Computed values

[a calculation of effective masses (r2SCAN on HSE06's structure, without spin-orbit coupling)] tetragonal MgZnO2 (#141): minimum eigenvalue of the hole effective-mass tensor = 0.64 m0, splitting between the top two valence bands at the VBM = 0.02 eV, minimum energy separation to the next conduction band for states near the CBM = 3.30 eV, minimum splitting between the top two valence bands near the VBM = 0.00 eV
[a calculation of effective masses (r2SCAN on HSE06's structure, without spin-orbit coupling)] tetragonal lithium scandate (#141): minimum eigenvalue of the hole effective-mass tensor = 1.20 m0, effective hole mass mh* along the direction of largest mass = 3.70 m0, splitting between the top two valence bands at the VBM = 0.00 eV, minimum energy separation to the next conduction band for states near the CBM = 0.83 eV, minimum splitting between the top two valence bands near the VBM = 0.00 eV
[a calculation of effective masses (r2SCAN on HSE06's structure, without spin-orbit coupling)] monoclinic gallium(III) selenide: minimum eigenvalue of the hole effective-mass tensor = 0.32 m0, effective hole mass mh* along the direction of largest mass = 4.99 m0, splitting between the top two valence bands at the VBM = 0.23 eV, minimum energy separation to the next conduction band for states near the CBM = 0.54 eV, minimum splitting between the top two valence bands near the VBM = 0.15 eV, larger of the average electron and hole effective masses in r2SCAN = 0.78 m0
[a calculation of effective masses (r2SCAN on HSE06's structure, without spin-orbit coupling)] orthorhombic silver copper sulfide (#63): minimum eigenvalue of the hole effective-mass tensor = 0.26 m0, effective hole mass mh* along the direction of largest mass = 2.16 m0, splitting between the top two valence bands at the VBM = 0.22 eV, minimum energy separation to the next conduction band for states near the CBM = 0.81 eV, minimum splitting between the top two valence bands near the VBM = 0.08 eV, energy of the lowest opposite-spin conduction state above the conduction band minimum = 0.00 eV
[a calculation of effective masses (r2SCAN on HSE06's structure, without spin-orbit coupling)] rhombohedral boron nitride (#160): minimum eigenvalue of the hole effective-mass tensor = 0.66 m0, effective hole mass mh* along the direction of largest mass = 38.63 m0, splitting between the top two valence bands at the VBM = 3.00 eV, minimum same-k energy spacing from the lowest conduction band to the next near the conduction band minimum in r²SCAN = 5.00 eV, minimum splitting between the top two valence bands near the VBM = 3.00 eV
[a calculation of effective masses (r2SCAN on HSE06's structure, without spin-orbit coupling)] rosiaite-type calcium metaantimonate: minimum eigenvalue of the hole effective-mass tensor = 2.58 m0, effective hole mass mh* along the direction of largest mass = 8.31 m0, splitting between the top two valence bands at the VBM = 0.49 eV, minimum same-k energy spacing from the lowest conduction band to the next near the conduction band minimum in r²SCAN = 3.01 eV, minimum splitting between the top two valence bands near the VBM = 0.13 eV
[r2SCAN+D4] trigonal WMo2Se4S2 (#156): minimum eigenvalue of the hole effective-mass tensor = 0.73 m0, effective hole mass mh* along the direction of largest mass = 1.82 m0, splitting between the top two valence bands at the VBM = 0.42 eV, average in-plane electron effective mass = 0.29 m0
[a calculation of effective masses (r2SCAN on HSE06's structure, without spin-orbit coupling)] orthorhombic NaSi2N3 (#36): minimum eigenvalue of the hole effective-mass tensor = 0.90 m0, effective hole mass mh* along the direction of largest mass = 4.03 m0, splitting between the top two valence bands at the VBM = 0.61 eV, minimum energy separation to the next conduction band for states near the CBM = 0.57 eV, minimum splitting between the top two valence bands near the VBM = 0.21 eV
[a calculation of effective masses (r2SCAN on HSE06's structure, without spin-orbit coupling)] zircon-type yttrium arsenate (#141): minimum eigenvalue of the hole effective-mass tensor = 2.62 m0, effective hole mass mh* along the direction of largest mass = 6.51 m0, splitting between the top two valence bands at the VBM = 0.36 eV, minimum energy separation to the next conduction band for states near the CBM = 1.86 eV, minimum splitting between the top two valence bands near the VBM = 0.02 eV, energy of the lowest opposite-spin conduction state above the conduction band minimum = 0.00 eV
[a calculation of effective masses (r2SCAN on HSE06's structure, without spin-orbit coupling)] tetragonal Li5Al3Si2P2 (#119): minimum eigenvalue of the hole effective-mass tensor = 0.36 m0, effective hole mass mh* along the direction of largest mass = 0.61 m0, splitting between the top two valence bands at the VBM = 0.00 eV, minimum energy separation to the next conduction band for states near the CBM = 0.04 eV, minimum splitting between the top two valence bands near the VBM = 0.00 eV, energy of the lowest opposite-spin conduction state above the conduction band minimum = 0.00 eV
[a calculation of effective masses (r2SCAN on HSE06's structure, without spin-orbit coupling)] tetragonal Rb2HgO2 (#139): minimum eigenvalue of the hole effective-mass tensor = 3.05 m0, effective hole mass mh* along the direction of largest mass = 8.33 m0, splitting between the top two valence bands at the VBM = 0.00 eV, minimum energy separation to the next conduction band for states near the CBM = 1.66 eV, minimum splitting between the top two valence bands near the VBM = 0.00 eV
[a calculation of effective masses (r2SCAN on HSE06's structure, without spin-orbit coupling)] Sr2AlSbO6 (R3): minimum eigenvalue of the hole effective-mass tensor = 3.01 m0, effective hole mass mh* along the direction of largest mass = 5.72 m0, splitting between the top two valence bands at the VBM = 0.24 eV, minimum energy separation to the next conduction band for states near the CBM = 2.84 eV, minimum splitting between the top two valence bands near the VBM = 0.06 eV
[a calculation of effective masses (r2SCAN on HSE06's structure, without spin-orbit coupling)] rhombohedral magnesium metastannate (#161): minimum eigenvalue of the hole effective-mass tensor = 2.87 m0, effective hole mass mh* along the direction of largest mass = 3.01 m0, splitting between the top two valence bands at the VBM = 0.20 eV, minimum same-k energy spacing from the lowest conduction band to the next near the conduction band minimum in r²SCAN = 3.91 eV, minimum splitting between the top two valence bands near the VBM = 0.00 eV
[a calculation of effective masses (r2SCAN on HSE06's structure, without spin-orbit coupling)] monoclinic InGaO3 (C2/m): minimum eigenvalue of the hole effective-mass tensor = 1.56 m0, effective hole mass mh* along the direction of largest mass = 24.32 m0, splitting between the top two valence bands at the VBM = 0.34 eV, minimum same-k energy spacing from the lowest conduction band to the next near the conduction band minimum in r²SCAN = 3.74 eV, minimum splitting between the top two valence bands near the VBM = 0.10 eV
[r²SCAN] monoclinic Al4P2S3 (#9): minimum eigenvalue of the hole effective-mass tensor = 1.44 m0, effective hole mass mh* along the direction of largest mass = 11.77 m0, hole DOS mass = 3.32 m0, splitting between the top two valence bands at the VBM = 0.22 eV, minimum splitting between the top two valence bands near the VBM = 0.12 eV, magnitude of the exchange splitting of the valence band edge = 0.00 eV
[a calculation of effective masses (r2SCAN on HSE06's structure, without spin-orbit coupling)] trigonal K2Pb2Ge2O7 (#147): minimum eigenvalue of the hole effective-mass tensor = 1.77 m0, effective hole mass mh* along the direction of largest mass = 7.84 m0, splitting between the top two valence bands at the VBM = 0.57 eV, minimum energy separation to the next conduction band for states near the CBM = 1.61 eV, minimum splitting between the top two valence bands near the VBM = 0.32 eV
[a calculation of effective masses (r2SCAN on HSE06+D3's structure, without spin-orbit coupling)] wurtzite indium phosphide: minimum eigenvalue of the hole effective-mass tensor = 0.60 m0, effective hole mass mh* along the direction of largest mass = 0.97 m0, splitting between the top two valence bands at the VBM = 0.00 eV, minimum energy separation to the next conduction band for states near the CBM = 0.24 eV, minimum splitting between the top two valence bands near the VBM = 0.00 eV, larger of the average electron and hole effective masses in r2SCAN = 0.69 m0 [measured: InP (P63mc): hole mass = 0.81 m_e (nanostructure, along c, magneto-photoluminescence up to 29 T)]
[a calculation of effective masses (r2SCAN on HSE06+D3's structure, without spin-orbit coupling)] orthorhombic antimony selenoiodide (#62): minimum eigenvalue of the hole effective-mass tensor = 0.75 m0, effective hole mass mh* along the direction of largest mass = 1.22 m0, splitting between the top two valence bands at the VBM = 0.08 eV, minimum energy separation to the next conduction band for states near the CBM = 0.00 eV, minimum splitting between the top two valence bands near the VBM = 0.00 eV
[a calculation of effective masses (r2SCAN on HSE06+D3's structure, without spin-orbit coupling)] KBaBi (Pnma): minimum eigenvalue of the hole effective-mass tensor = 0.17 m0, effective hole mass mh* along the direction of largest mass = 1.92 m0, splitting between the top two valence bands at the VBM = 0.29 eV, minimum energy separation to the next conduction band for states near the CBM = 0.01 eV, minimum splitting between the top two valence bands near the VBM = 0.15 eV, larger of the average electron and hole effective masses in r2SCAN = 0.41 m0
[a calculation of effective masses (r2SCAN on HSE06's structure, without spin-orbit coupling)] tetragonal strontium gallium tantalate (#87): minimum eigenvalue of the hole effective-mass tensor = 1.15 m0, effective hole mass mh* along the direction of largest mass = 2.71 m0, splitting between the top two valence bands at the VBM = 0.00 eV, minimum energy separation to the next conduction band for states near the CBM = 0.00 eV, minimum splitting between the top two valence bands near the VBM = 0.00 eV
[a calculation of effective masses (r2SCAN on HSE06's structure, without spin-orbit coupling)] TlSbS2 (P21/m): minimum eigenvalue of the hole effective-mass tensor = 0.473 m0, effective hole mass mh* along the direction of largest mass = 0.997 m0, splitting between the top two valence bands at the VBM = 0.36 eV, largest effective mass of either carrier type along any direction = 1.00 m0
[a calculation of effective masses (r2SCAN on HSE06's structure, without spin-orbit coupling)] monoclinic BaLaInTe3 (#12): minimum eigenvalue of the hole effective-mass tensor = 0.16 m0, effective hole mass mh* along the direction of largest mass = 7.12 m0, hole DOS mass = 2.93 m0, minimum direct VB1–VB2 splitting near the VBM = 0.77 eV, minimum splitting between the top two valence bands near the VBM = 0.44 eV
[a calculation of effective masses (r2SCAN on HSE06's structure, without spin-orbit coupling)] cubic PtGeS (#198): minimum eigenvalue of the hole effective-mass tensor = 0.36 m0, effective hole mass mh* along the direction of largest mass = 0.36 m0, splitting between the top two valence bands at the VBM = 0.55 eV, minimum energy separation to the next conduction band for states near the CBM = 0.04 eV, minimum splitting between the top two valence bands near the VBM = 0.18 eV
[a calculation of effective masses (r2SCAN on HSE06's structure, without spin-orbit coupling)] RaBaS2 (R-3m): minimum eigenvalue of the hole effective-mass tensor = 0.98 m0, effective hole mass mh* along the direction of largest mass = 1.03 m0, splitting between the top two valence bands at the VBM = 0.00 eV, minimum same-k energy spacing from the lowest conduction band to the next near the conduction band minimum in r²SCAN = 2.82 eV, minimum splitting between the top two valence bands near the VBM = 0.00 eV